Computed values

revPBE predicts that a two-dimensional crystal of molybdenum disulfide (under an in-plane biaxial strain of -0.8%) has a calculated smallest valence-to-conduction band gap at the same k-point of 1.910 eV. DFT-PBEsol gives corundum-type chromia (-2% (0001) biaxial strain) a calculated smallest valence-to-conduction band gap at the same k-point of 1.258 eV. Experimentally, Cr2O3 (corundum, R-3c) has a smallest direct gap of 3.2 eV (film, 300 K, UV-Vis-IR absorption).